Calculated properties

zinc blende CdTe (space group F-43m, No. 216) by DFT-PBEsol (remark: doubtful) -> mean electronic relative permittivity 9.521, long-wavelength refractive index (mean over directions) 3.086; vs observed: electronic permittivity = 7.25 (zincblende), refractive index = 2.7 (at 3000 nm)
wurtzite ZnO, pressurized to 2 GPa by DFT-PBEsol (remark: doubtful) -> mean electronic relative permittivity 5.622; vs observed: ZnO (wurtzite, P63mc) at ambient pressure: electronic permittivity = 3.72 (low temperature)
rock salt KCl (space group Fm-3m, No. 225) by DFT (LDA) -> mean electronic relative permittivity 2.511, long-wavelength refractive index (mean over directions) 1.585, birefringence (extraordinary less ordinary index) 0.000; vs observed: electronic permittivity = 2.19 (NaCl type, optical frequency), refractive index = 1.49 (at 1064 nm)
GaAs (space group F-43m), on the lattice of GaP by DFT-PBEsol -> mean electronic relative permittivity 11.98, long-wavelength refractive index (mean over directions) 3.462, birefringence (extraordinary less ordinary index) 0.000; vs observed: unstrained GaAs (F-43m): electronic permittivity = 10.9 (300 K), refractive index = 3.43 (at 1000 nm, wavelength approximate)
MgO (space group Fm-3m), -1.6% uniaxial strain along [111] by PBE+D3(BJ) -> mean electronic relative permittivity 3.143, long-wavelength refractive index (mean over directions) 1.773, birefringence (extraordinary less ordinary index) -0.009; vs observed: unstrained MgO (periclase, Fm-3m): refractive index = 1.73 (single crystal, visible); unstrained MgO (rocksalt, Fm-3m): electronic permittivity = 2.95 (single crystal, 295 K, infrared reflectance)
In₂AlN₃ (space group P-3m1, No. 164), pressurized to 8 GPa by DFT-PBE (remark: doubtful) -> mean electronic relative permittivity 8.105, long-wavelength refractive index (mean over directions) 2.847
rhombohedral BaTiO₃, (0001)-plane biaxial strain: -1.5% by DFT (LDA) -> mean electronic relative permittivity 5.745, long-wavelength refractive index (mean over directions) 2.397, birefringence (extraordinary less ordinary index) -0.112; vs observed: unstrained BaTiO3 (P4mm): electronic permittivity = 5.4, size of the birefringence = 0.07 (single crystal); unstrained BaTiO3 (phase not stated): refractive index = 2.42 (at 632.8 nm, above the Curie temperature)
Zn₄S₂SeTe (space group Pmm2, No. 25) by DFT-PBEsol (remark: doubtful) -> mean electronic relative permittivity 7.367, long-wavelength refractive index (mean over directions) 2.714